DFT results

Measurements on unstrained NbCo2 (Fd-3m) find a volume of 12.95 Å³/atom (diffraction). Calculations on NbCo₂ (space group P6₃/mmc, #194) (uniaxial strain ε = -1.5% along [0001]) with DFT-HSE06 (remark: doubtful) yield a volume of 13.5 Å³/atom.
With DFT-r2SCAN, we obtain for Pb₂HgS₂Cl₂ (space group C2/m, #12) a volume of 29.7 Å³/atom.
Calculations on ordered Na₀.₂₅Li₀.₇₅O (space group P1, #1) (atomic ordering with Cm symmetry) with DFT-PBEsol (remark: doubtful: the cells may differ in a second way, such as a distortion that only some of them made, so their differences needn't come from the stated change) yield a volume of 10.2 Å³/atom.
With DFT-HSE06, we obtain for RbHg2ScTe4 (space group I222) a volume of 40.9 Å³/atom.
With SCAN+rVV10, we obtain for Nb₂MoNi (space group P4/mmm, #123) a volume of 15.3 Å³/atom.
With TPSS, we obtain for Ni₃AuIn₂ (space group P6/mmm, #191) ((0001)-plane biaxial strain: -0.8%) a volume of 16.5 Å³/atom.
With DFT-r2SCAN, we obtain for Ag₂Al₂S₂TeSe (space group P1, #1) (P1 ordered phase, 67% dissimilar pairs) a volume of 24.1 Å³/atom.
With DFT-PBEsol, we obtain for Cu2CdSnTe4 (space group I-42m) a volume of 29.3 Å³/atom.
Calculations on CoRuF₆ (space group P312, #149) with DFT-PBEsol yield a volume of 11.7 Å³/atom.
With DFT-r2SCAN, we obtain for MgCdZn₂O₄ (space group R3m, #160) (uniaxial strain ε = -1% along [0001]) a volume of 12.8 Å³/atom.
Calculations on Hf₃PbO (space group Cmcm, #63) with DFT-r2SCAN yield a volume of 18.1 Å³/atom.
With BLYP, we obtain for BaBi₂ (space group C2/m, #12) a volume of 44.2 Å³/atom.
As measured, LiInSn (F-43m) has a volume of 24.80 Å³/atom (diffraction). With DFT-PBEsol, we obtain for half-Heusler LiInSn a volume of 24.7 Å³/atom.
Calculations on BaCaRuInO₆ (space group F4̄3m, #216) with DFT-HSE06 (remark: not the ground state) yield a volume of 13.2 Å³/atom.
With vdW-DF3-opt2, we obtain for ordered InP₀.₅Sb₀.₅ (space group P4̄m2, #115) (P = 3 GPa) a volume of 23.4 Å³/atom.
Measurements on TiSe2 (P-3m1) at ambient pressure find a volume of 21.60 Å³/atom (diffraction). Calculations on titanium diselenide (space group R3̄m, #166) (P = 2 GPa) with HSE06+D3(BJ) yield a volume of 21.3 Å³/atom.